Simulation summary

In the lab, SrClF (P4/nmm) shows an electronic permittivity of 2.71 (in the basal plane). We ran DFT (r2SCAN) on matlockite-type strontium fluorochloride in P4/nmm and found that its electronic dielectric constant is 2.76, its min. optical phonon freq. is 107 cm-1 and its phonon ω_max is 376 cm-1.

We ran DFT (r2SCAN) on ZnLi₂F₄ in I4̄2m and found that its electronic dielectric constant is 1.92, its min. optical phonon freq. is 135 cm-1, its ω_max(Γ) with LO–TO splitting is 651 cm-1, its combined spectral width of the hyperbolic regions is 157 cm-1 and its lowest polar phonon frequency is 155 cm-1.

When TaCeLaO₆ in P321 is calculated with DFT (r2SCAN), the electronic dielectric constant is 5.05, the frequency of the lowest Γ-point optical mode is 37 cm-1, the ω_max(Γ) with LO–TO splitting is 748 cm-1 and the mean infrared-active phonon frequency is 90 cm-1.

When magnesium hexafluorosilicate (MgSiF₆) in Fm3̄m is calculated with DFT (r2SCAN), the electronic dielectric constant is 1.81, the frequency of the lowest Γ-point optical mode is -57 cm-1 and the ω_max(Γ) with LO–TO splitting is 867 cm-1.

We ran DFT (r2SCAN) on W₄Rb₂O₁₃ in Cmm2 and found that its electronic dielectric constant is 4.50, its frequency of the lowest Γ-point optical mode is 22 cm-1, its ω_max(Γ) with LO–TO splitting is 988 cm-1 and its mean infrared-active phonon frequency is 26 cm-1.

We ran DFT (r2SCAN) on barium perchlorate (Ba(ClO₄)₂) in Fddd and found that its electronic dielectric constant is 2.34, its min. optical phonon freq. is -60 cm-1 and its ω_max(Γ) with LO–TO splitting is 1226 cm-1.

When La₂Ba₂N₃Br in R3̄m is calculated with DFT (r2SCAN), the electronic dielectric constant is 7.09.

When InGa3Se6 in P1 is calculated with DFT (r2SCAN), the electronic dielectric constant is 6.87, the frequency of the lowest Γ-point optical mode is 51 cm-1 and the ω_max(Γ) with LO–TO splitting is 297 cm-1.

We ran DFT (r2SCAN) on Sc₃CuSiS₇ in P6₃ and found that its electronic dielectric constant is 8.56, its frequency of the lowest Γ-point optical mode is 50 cm-1, its ω_max(Γ) with LO–TO splitting is 548 cm-1 and its mean infrared-active phonon frequency is 138 cm-1.

We ran DFT (r2SCAN) on Bi2TeS2 in P3m1 and found that its electronic dielectric constant is 12.81, its frequency of the lowest Γ-point optical mode is 35 cm-1, its ω_max(Γ) with LO–TO splitting is 241 cm-1 and its mean infrared-active phonon frequency is 72 cm-1.

When BaTa₂O₁₁As₂ in R32 is calculated with DFT (r2SCAN), the electronic dielectric constant is 3.67, the frequency of the lowest Γ-point optical mode is 56 cm-1, the ω_max(Γ) with LO–TO splitting is 1012 cm-1 and the mean infrared-active phonon frequency is 109 cm-1.

When K₂SeS₄ in C2/m is calculated with DFT (r2SCAN), the electronic dielectric constant is 6.35.

We ran DFT (r2SCAN) on zinc selenocyanate (Zn(SeCN)₂) in P2₁2₁2₁ and found that its electronic dielectric constant is 3.18, its frequency of the lowest Γ-point optical mode is 23 cm-1 and its ω_max(Γ) with LO–TO splitting is 2204 cm-1.

When InO(OH) in Pmn21 is calculated with DFT (r2SCAN), the electronic dielectric constant is 3.85, the frequency of the lowest Γ-point optical mode is 106 cm-1 and the ω_max(Γ) with LO–TO splitting is 2744 cm-1.

We ran DFT (r2SCAN) on BiPSe2S2 in P-1 and found that its electronic dielectric constant is 7.59.

In the lab, GaPO4 (P3121) shows an electronic permittivity of 2.57 (optical). When gallium phosphate (GaPO₄) in I4̄ is calculated with DFT (r2SCAN), the electronic dielectric constant is 2.36, the frequency of the lowest Γ-point optical mode is 139 cm-1 and the ω_max(Γ) with LO–TO splitting is 1178 cm-1.